We ran PET-OMAD-S (machine-learned potential) on the (11-20) surface of Zn3SeTe2 (P3m1) (4.3 Å film) and found that its surface energy is 0.3 J/m². We ran DFT-r2SCAN on a neutral hydrogen interstitial defect in monoclinic HfZr4C2N3 (Cm) (30-atom cell, chemical potentials of the pure elements) (remark: doubtful: it includes the strain energy of another functional's geometry) and found that its formation energy is 1.4 eV. When a neutral native silicon interstitial in monoclinic SnSi13 (Cm) (Sn-rich environment, 42 atoms per supercell) is calculated with DFT (LDA) (remark: doubtful: it includes the strain energy of another functional's geometry), the formation energy is 2.6 eV. We ran DFT-PBE on the (11-20) surface of TaWMo (P3m1) (9.1 Å film) and found that its work function is 4.6 eV. We ran HSE06@PBE on the (001) surface of rock-salt YN (Fm-3m) (7.3 Å film) and found that its computed smallest direct gap is 1.439 eV. As measured, bulk YN (Fm-3m) has a smallest direct gap of 1.45 eV (powder, optical absorption edge). When orthorhombic TaNbWC3(010) (Imm2) (8.9 Å slab) is calculated with DFT-PBE, the surface energy is 1.4 J/m². We ran DFT-PBE on orthorhombic TaW2MoP4 (Pmm2) and found that its density of states within about 0.4 eV of the Fermi level is 0.406 states/eV per atom. When a slab cut parallel to the (110) plane of K2SiF6 (t ≈ 12 Å, outermost F atoms replaced with Br) is calculated with DFT-r2SCAN, the computed band gap is 2.3 eV. When an atomically thin sheet of 1T-SnSe2 (1-layer-thick film) is calculated with PBE+D3(BJ), the ionization energy is 6.0 eV. When the (100) surface of Hf2CSi (Pmn21) (8.0 Å film) is calculated with r2SCAN+rVV10+SOC (remark: doubtful: it includes the strain energy of another functional's geometry), the surface energy is 2.3 J/m². When orthorhombic Ni4GeSi (Pmn21) is calculated with PET-MAD-S 1.6 (machine-learned potential), the volume is 11 Å³ per atom. When nitrogen replacing oxygen (site 2 of 6) in orthorhombic Hf3ZrO8 (Pmm2) (6.25% N doping) is calculated with DFT-PBEsol (remark: doubtful), the largest spin moment on one atom is 0.492 μB.